Simulation summary

compound; symmetry; case; experiment; method; result
monoclinic MgZr2N3; C2/c; -; -; DFT (r2SCAN); net spin moment 0.00 μB/atom
Ga2Se5; C2; -; -; r²SCANh; volume 27.0 A^3/atom
orthorhombic Cs6Ni3As2P4; Cmcm; -; -; DFT (r2SCAN); "ρ 4.47 g cm⁻³; E_hull (compound itself excluded from the hull) 9 meV per atom; cohesive energy 3.06 eV/atom"
tetragonal AgGaSnSiP4; I-4; -; -; DFT (r2SCAN); "shear elastic modulus 45 GPa; elastic modulus (E) 114 GPa"
Rh2MnPb; Fm-3m; -; saturation moment per atom 1.03 μB (saturation magnetisation); DFT (r2SCAN); net spin moment 1.26 μB/atom
chalcopyrite BeCN2; -; -; -; r²SCAN+rVV10; formation energy -0.54 eV/atom
monoclinic palladium diphosphide (PdP2); C2/c; -; -; hybrid DFT (HSE06); calculated minimum direct band gap 1.36 eV
Mn2NH; R-3m; -; -; DFT (r2SCAN); "maximum atomic magnetic moment μ_max 3.11 μ_B; μ_0M_s 0.00 T; unsigned degree of spin polarisation at EF 0.00 %; energy change from FM to the most stable non-FM ordering -234 meV per magnetic atom"
L21 Cu2HfAl; -; -; -; DFT (PBEsol); "shear elastic modulus 56 GPa; elastic modulus (E) 149 GPa"
orthorhombic copper antimony ditelluride (CuSbTe2); Pnma; -; -; DFT (r2SCAN); formation energy -0.10 eV/atom
CaLa2Si2S2; R-3m; (01-12) surface; -; DFT (r2SCAN); workfunction 2.66 eV
hexagonal MoRe4N3 (0001); P-6m2; -; -; DFT (r2SCAN); E_surf 1.10 J m⁻²
orthorhombic Zr6ReOs2; Cmcm; -; -; revTPSS; volume 18.9 A^3/atom
orthorhombic MgBe4Se5 (110); Cmc21; -; -; r²SCAN+rVV10; VBM depth below vacuum 6.42 eV
WSi4As2P4; P-6m2; -; -; hybrid DFT (HSE06); calculated minimum direct band gap 0.94 eV
trigonal cupric selenide (CuSe); P-3m1; -; -; DFT (r2SCAN); net spin moment 0.00 μB/atom